First-principles data

trigonal lanthanum oxyselenide in P-3m1, [0001] axis strained by +2.25%, remaining dimensions unchanged by PET-MAD-S 1.6 (machine-learned potential) => E(ε) − E(0) 4.189 meV atom⁻¹, uniaxial stress (tension positive) 3.000 GPa
hexagonal palladium monotelluride, +1.5% biaxial strain parallel to (0001) by LDA => atomic volume 20.7 Å³/atom; vs measured: unstrained PdTe (P63/mmc): volume 21.17 Å³/atom (diffraction)